DFT results

When Cs$_2$SnHg$_2$Te$_4$ (space group C2/m) is calculated with DFT-HSE06, the calculated minimum direct band gap is 1.310 eV.
We ran BLYP on the (100) surface of Co3Ag2Cu2 (space group I4mm) (5.3 Å film) and found that its magnetic moment per atom is 0.76 μB per atom.
When Sb substituting for Te (3-fold site) in BiTeO4 (space group P1) (1 in 8) is calculated with DSH, the calculated energy gap between occupied and unoccupied states is 1.754 eV, the total magnetic moment per cell is 1 Bohr magnetons and the max. atomic spin moment m$_s$ is 0.175 Bohr magnetons.
We ran DFT-PBEsol on a Hf$_5$CuZn$_4$(110) slab (space group P4/mmm) (9.2 Å film) and found that its γ$_{surf}$ is 1.97 J/m^2.
We ran DFT-HSE06 on a Co$_2$AgSn$_4$(10$\bar{1}$1) slab (space group R$\bar{3}$m) (10.7 Å film) and found that its calculated band gap is 0.00 eV.
We ran DFT-PBEsol on an AuAl(0001) slab (space group P6$_3$/mcm) (4.8 Å film) and found that its γ$_{surf}$ is 1.07 J/m^2.
We ran PBEsol+U on the (10-10) surface of K2MnGeF6 (space group R-3) (5.2 Å film) and found that its magnetic moment per atom is 0.50 μB per atom.
We ran HISS on a Pt$_4$Pd$_3$(010) slab (space group Immm) (5.9 Å film) and found that its WF is 5.65 eV.
When a neutral nickel-on-aluminum antisite (Ni$_{Al}$) (13-fold site) in NiAl$_4$ (space group I4/mmm) (45-atom cell, Al-rich) is calculated with OFR2 (remark: doubtful: it includes the strain energy of another functional's geometry), the energy of formation is 0.96 eV.
When the (11-20) surface of RbCrSe2 (space group R3m) (5.7 Å film) is calculated with BLYP (remark: doubtful: it includes the strain energy of another functional's geometry), the γ$_{surf}$ is 0.27 J/m^2.
We ran DFT-r2SCAN on a substitutional sulfur impurity at the tellurium site (S$_{Te}$) (site 2 of 2) in Cd$_2$Hg$_2$SeTe$_3$ (space group Amm2) (1 in 12) and found that its a-axis lattice constant is 4.552 angstrom, its lattice constant b is 9.101 angstrom, its unit-cell edge length c is 12.79 angstrom, its average distance from the dopant site to its 4 nearest neighbors is 2.597 angstrom and its relative variation of the volume per atom is -1.982 %.
When the (110) surface of Y3Te2Se (space group I4/mmm) (5.9 Å film) is calculated with HISS, the density of electronic states g(E) within roughly 0.2 eV on either side of the Fermi level is 0.326 states/eV per atom.
When a Gd2S3-type yttria(001) slab (space group Pnma) (19.2 Å film) is calculated with DFT-HSE06, the calculated minimum direct band gap is 3.694 eV. Experiment gives bulk Y2O3 (Ia-3) a band gap of 5.6 eV (approximate value).
We ran DFT (LDA) on Nb$_2$Mo$_2$S$_7$Se (space group P3m1) and found that its density of electronic states g(E) within roughly 0.4 eV on either side of the Fermi level is 0.373 states/eV per atom.
When a neutral copper-on-nickel antisite (Cu$_{Ni}$) in Ni$_3$Cu$_3$S$_8$ (space group R$\bar{3}$m) (28-atom cell) is calculated with r2SCAN+rVV10, the density of electronic states g(E) within roughly 0.4 eV on either side of the Fermi level is 0.630 states/eV per atom.
When MgLa$_2$SiO$_6$ (space group I4/m) is calculated with DFT-PBEsol, the ΔE$_f$ is -3.28 eV per atom.
We ran DFT-HSE06 on a thin (110)-oriented layer of MgScAu$_2$ (about 9 Å thick, with Zn for the outermost Au) and found that its WF is 3.80 eV.
When CaCu$_2$As$_2$ (space group P4/nmm) is calculated with r2SCAN+SOC (remark: doubtful: it includes the strain energy of another functional's geometry), the ΔE$_f$ is -0.58 eV per atom.
We ran DFT-r2SCAN on Ni$_3$Au$_2$CuSn$_6$ (space group P$\bar{3}$1m) and found that its calculated band gap is 0.00 eV.
We ran SevenNet-0+D3(BJ) (machine-learned potential) on Cs$_2$Pt$_3$S$_4$ (space group Fmmm) and found that its isotropic shear modulus μ (Hill approximation) is 6.46 GPa, its VRH Young's modulus is 17.48 GPa, its Poisson's ratio (Hill) is 0.353, its longitudinal sound velocity v$_l$ (polycrystalline) is 2.031 km/s, its transverse acoustic velocity v$_T$ in polycrystalline form is 0.967 km/s and its θ$_D$^el is 109.1 K.
When a Hf$_8$Sn(100) slab (space group I4/mmm) (9.5 Å film) is calculated with DFT-r2SCAN, the ⟨d$_{NN}$⟩ is 3.045 angstrom, the height difference between the highest and lowest nuclei in the film is 7.754 angstrom and the shortest interatomic contact is 2.991 angstrom.
When a substitutional molybdenum impurity at the chromium site (Mo$_{Cr}$) (site 3 of 3) in Ba$_5$Cr$_5$O$_{14}$ (space group P$\bar{3}$m1) (1 in 5) is calculated with DFT-r2SCAN (remark: not the ground state), the a-axis lattice constant is 5.778 angstrom, the unit-cell edge length c is 12.16 angstrom, the average distance from the dopant site to its 4 nearest neighbors is 1.833 angstrom and the relative variation of the volume per atom is 3.154 %.
We ran DFT-HSE06 on ScZrRuGa (space group P4mm) and found that its calculated band gap is 0.00 eV.
When Al substituting for B in Pt3B (space group P6322) (1 in 6) is calculated with DFT-r2SCAN (remark: doubtful), the substitutional energy is 0.99 eV.
When a neutral fluorine interstitial (F$_{i}$) in Rb$_2$OsF$_6$ (space group Fm$\bar{3}$m) (36-atom cell, from the pure elements) is calculated with OFR2 (remark: doubtful: it includes the strain energy of another functional's geometry), the energy of formation is -1.89 eV.
We ran DFT-HSE06 on a Pb$_2$Sn$_2$SeTe$_3$(10$\bar{1}$0) slab (space group R$\bar{3}$m) (5.1 Å film) and found that its calculated band gap is 0.73 eV.
When a substitutional manganese impurity at the vanadium site (Mn$_{V}$) in shcherbinaite (vanadium(V) oxide) (12.5% Mn) is calculated with DFT-PBEsol, the calculated largest gap near E$_F$ is 0.961 eV and the calculated energy gap between occupied and unoccupied states is 0.248 eV. Experiment gives undoped V2O5 (orthorhombic layered (Pmmn)) an optical gap of 2.38 eV (optical reflectance).
We ran DFT-r2SCAN on a MoPd$_2$(100) slab (space group Cmcm) (8.2 Å film) and found that its γ$_{surf}$ is 2.36 J/m^2.
When InBi$_3$Te$_4$ (space group I4/mmm) is calculated with DFT-HSE06 (remark: doubtful: it includes the strain energy of another functional's geometry), the ΔE$_f$ is -0.14 eV per atom.
We ran DFT-PBEsol on a neutral vacancy on the cadmium sublattice (V$_{Cd}$) in a sheet of CdAt$_2$ (36-atom cell) (remark: doubtful: the moment doesn't fit the electron count, so bands are partly filled on this k-mesh) and found that its total magnetic moment per cell is 1.006 Bohr magnetons and its max. atomic spin moment m$_s$ is 0.078 Bohr magnetons.
When a neutral Ta vacancy in Zr2TaSe5Te (space group P1) (36-atom cell) is calculated with rev-vdW-DF2, the density of electronic states g(E) within roughly 0.4 eV on either side of the Fermi level is 0.251 states/eV per atom.
When Sr2Zn3O5 (space group Immm) is calculated with DFT-HSE06, the calculated band gap is 2.01 eV.